{"formula": "VCoGe", "sg": "P63/mmc", "case": "-2.4% biaxial strain in the (0001) plane", "xc": "r2SCAN", "remark": "without LO-TO splitting", "maximum zone-center phonon frequency (no LO-TO splitting) [cm-1]": 334}
{"formula": "GeSi5", "sg": "Imm2", "case": "ε_[010] = -1.5%, uniaxial", "xc": "r2SCAN", "remark": "without LO-TO splitting", "maximum zone-center phonon frequency (no LO-TO splitting) [cm-1]": 517}
{"formula": "SrAuCuSi2", "sg": "I-4m2", "case": "ε_[001] = +0.8%, uniaxial", "xc": "PBEsol", "remark": "without LO-TO splitting", "maximum zone-center phonon frequency (no LO-TO splitting) [cm-1]": 366}
{"formula": "SrSiTeO6", "sg": "P-6c2", "xc": "PBEsol", "remark": "without LO-TO splitting", "maximum zone-center phonon frequency (no LO-TO splitting) [cm-1]": 796}
{"formula": "HgZn3Se2Te2", "sg": "P3m1", "case": "ε_[11-20] = +3%, uniaxial", "xc": "N12", "remark": "without LO-TO splitting", "maximum zone-center phonon frequency (no LO-TO splitting) [cm-1]": 217}
{"formula": "KRhSe2", "sg": "R3m", "case": "-1.5% (0001) biaxial strain", "xc": "HSE06", "remark": "without LO-TO splitting", "maximum zone-center phonon frequency (no LO-TO splitting) [cm-1]": 254}
{"formula": "α-Co", "sg": "P6_3/mmc", "case": "ε_[1-100] = +2%, uniaxial", "xc": "PET-OMat-S (machine-learned potential)", "remark": "without LO-TO splitting", "maximum zone-center phonon frequency (no LO-TO splitting) [cm-1]": 265}
{"formula": "BeHgSn2As4", "sg": "I-4", "xc": "PBEsol", "remark": "without LO-TO splitting", "maximum zone-center phonon frequency (no LO-TO splitting) [cm-1]": 486}
{"formula": "CoPt2NiSi2", "sg": "R3m", "case": "+0.75% (0001) biaxial strain", "xc": "r2SCAN", "remark": "without LO-TO splitting", "maximum zone-center phonon frequency (no LO-TO splitting) [cm-1]": 385}
{"formula": "ZnAlNO", "sg": "Pca21", "xc": "r2SCAN+D3(BJ)", "remark": "without LO-TO splitting", "maximum zone-center phonon frequency (no LO-TO splitting) [cm-1]": 772}
{"formula": "MgIrPtZn", "sg": "F-43m", "xc": "MACE-MPA-0 (machine-learned potential)", "remark": "without LO-TO splitting", "maximum zone-center phonon frequency (no LO-TO splitting) [cm-1]": 312}
{"formula": "Sc4NO3", "sg": "Pm-3m", "xc": "SevenNet-0 (machine-learned potential)", "remark": "without LO-TO splitting", "maximum zone-center phonon frequency (no LO-TO splitting) [cm-1]": 377}
{"formula": "Zr3MoIr2", "sg": "Cmmm", "case": "same cell size and shape as Ti3MoIr2", "xc": "PBEsol", "remark": "without LO-TO splitting", "maximum zone-center phonon frequency (no LO-TO splitting) [cm-1]": 307}
{"formula": "CaO2", "sg": "Pna2_1", "case": "-2% (001) biaxial strain", "xc": "PBEsol", "remark": "without LO-TO splitting", "maximum zone-center phonon frequency (no LO-TO splitting) [cm-1]": 886}
{"formula": "Ta2C", "sg": "P-31m", "xc": "PET-OMat-S (machine-learned potential)", "remark": "without LO-TO splitting", "maximum zone-center phonon frequency (no LO-TO splitting) [cm-1]": 640}
{"formula": "K2CdGeS4", "sg": "I-4", "case": "same cell size and shape as K2CdGeSe4", "xc": "PBEsol", "remark": "without LO-TO splitting", "maximum zone-center phonon frequency (no LO-TO splitting) [cm-1]": 344}
{"formula": "KAsF6", "sg": "R-3", "case": "ε_[0001] = -1.5%, uniaxial", "experimental value": "unstrained KAsF6 (R-3): highest zone-centre phonon 703 cm⁻¹ (powder, infrared absorption)", "xc": "PBEsol", "remark": "without LO-TO splitting", "maximum zone-center phonon frequency (no LO-TO splitting) [cm-1]": 656}
{"formula": "9R-BaRuO3", "case": "ε_[11-20] = -3.6%, uniaxial", "experimental value": "unstrained BaRuO3 (9-layer polytype, R-3m): highest zone-centre phonon 625 cm⁻¹ (single crystal, 300 K, Raman scattering)", "xc": "r2SCAN", "remark": "without LO-TO splitting", "maximum zone-center phonon frequency (no LO-TO splitting) [cm-1]": 672}
{"formula": "B2PAs", "sg": "P-4m2", "case": "under 4 GPa", "xc": "r2SCAN", "remark": "without LO-TO splitting", "maximum zone-center phonon frequency (no LO-TO splitting) [cm-1]": 787}
{"formula": "Ba2LaRuO6", "sg": "P-1", "xc": "r2SCAN", "remark": "not the ground state; without LO-TO splitting", "maximum zone-center phonon frequency (no LO-TO splitting) [cm-1]": 740}
{"formula": "Ni2Si", "sg": "P-62m", "xc": "r2SCAN", "remark": "without LO-TO splitting", "maximum zone-center phonon frequency (no LO-TO splitting) [cm-1]": 407}
{"formula": "CoInO4", "sg": "P2_1/c", "xc": "r2SCAN", "remark": "without LO-TO splitting", "maximum zone-center phonon frequency (no LO-TO splitting) [cm-1]": 698}
{"formula": "GeSi4C5", "sg": "R3m", "xc": "PET-OMat-S+D3(BJ) (machine-learned potential)", "remark": "without LO-TO splitting", "maximum zone-center phonon frequency (no LO-TO splitting) [cm-1]": 924}
{"formula": "LuAsO4", "sg": "P4/nbm", "experimental value": "LuAsO4 (I41/amd): highest zone-centre phonon 905 cm⁻¹ (polarised Raman)", "xc": "HSE06", "remark": "without LO-TO splitting", "maximum zone-center phonon frequency (no LO-TO splitting) [cm-1]": 835}